Simulation summary

Compound, Space group, System, measured, Theory, Remark, Result
AlInN2, R-3m, "(11-20) surface, 6.1 Å film", -, DFT (LDA), -, work function 4.86 eV
TiRuNiAl (110), #99, slab thickness = 8.6 Å, -, DFT (r2SCAN), -, work function 4.57 eV
ordered GaTe₀.₅S₀.₅, #160, -, -, PET-OMat-S+D3(BJ) (machine-learned potential), -, lowest optical phonon at the zone centre (negative if imaginary) 53.79 cm⁻¹
matlockite-type SrFCl (100), #129, slab thickness = 8.3 Å, -, vdW-DF2, -, electron affinity 1.36 eV
4H-zinc sulfide, -, -, band gap = 3.85 eV (4H), DFT (PBEsol), -, calculated widest gap near the Fermi level 2.120 eV; calculated gap between filled and empty levels 2.120 eV
wurtzite zinc oxide, #186, "N-for-O substitution, doped with 12.5% nitrogen", -, DFT (PBEsol), -, lattice constant a 3.225 Å; lattice constant c 5.254 Å; mean distance from the doped site to its 4 nearest neighbours 1.930 Å; change in volume per atom -0.278 %
cubic SrF2, Fm-3m, "(111) surface, 6.7 Å film", -, PBE+D4, -, electron affinity 1.33 eV
rock-salt lithium hydride, -, "Ni-for-Li substitution, doped with 12.5% nickel", -, PBE0, doubtful, net spin moment of the cell 0.407 μB; largest spin moment on one atom 0.371 μB
PdNi₃Si₄, #11, -, -, DFT (r2SCAN), -, calculated band gap 0.00 eV
LiIn, Pm-3m, "neutral In vacancy, 32-atom cell, In-rich", -, DFT (r2SCAN), -, defect formation energy 0.89 eV
GaAl₅As₅P, #6, -, -, DFT (PBEsol), doubtful: it includes the strain energy of another functional's geometry, energy of mixing from GaAl5As6 and GaAl5P6 in the Pmm2 structure 1.627 meV/atom
wurtzite magnesium selenide (101̄0), #186, slab thickness = 3.7 Å, -, PET-MAD-S 1.6 (machine-learned potential), -, surface energy 0.39 J/m²
Co₃Si (0001), #194, slab thickness = 7.8 Å, -, DFT (PBE), doubtful: it includes the strain energy of another functional's geometry, surface energy 2.34 J/m²
Sb2Se3, Pnma, "sheet, 1 layer", bulk Sb2Se3 (Pnma): band gap = 1.2 eV (300 K), DFT (LDA), -, calculated band gap 0.75 eV
Hf2ZrSe3Te3, Cm, "sheet, 1 layer", -, PBE+D3(BJ), -, mean distance to the nearest neighbour 2.738 Å; height between the outermost atoms 3.726 Å; lattice constant a 3.816 Å; lattice constant b 19.88 Å
Li2SrHfGe2, P-62m, "neutral Ge-on-Li antisite, 36-atom cell, from the pure elements", -, DFT (PBE), doubtful, defect formation energy 0.63 eV
L10 NiFe (110), #123, slab thickness = 5.2 Å, -, DFT (r2SCAN), -, work function 4.63 eV
dinickel boride, #140, -, volume = 8.82 Å³/atom (diffraction), SevenNet-l3i5 (machine-learned potential), -, volume 8.8 Å³ per atom
C54 titanium disilicide (001), -, slab thickness = 8.5 Å, -, DFT (PBEsol), doubtful: it includes the strain energy of another functional's geometry, surface energy 2.14 J/m²
C11b tungsten disilicide, -, "Cr-for-W substitution, -1.2% biaxial strain in the (001) plane, 1/9 doping", -, DFT (PBEsol), -, substitution energy 0.06 eV
thortveitite-type cadmium pyroarsenate (110), -, slab thickness = 5.5 Å, -, HSE06@PBE, -, calculated band gap 3.83 eV
ordered In₀.₄Al₀.₆As₀.₂Sb₀.₈, #8, "neutral Sb-on-Al antisite (site 2 of 3), 30-atom supercell, referenced to the pure elements", -, DFT (PBE), -, defect formation energy 1.57 eV
B27 titanium monosilicide, -, "neutral C interstitial defect, 32-atom host supercell", -, LAK, -, density of states within about 0.4 eV of the Fermi level 0.397 states/eV per atom
ordered TaSe₁.₅S₀.₅, -, two-dimensional (2D) nanosheet, -, DFT (PBE), -, work function 5.49 eV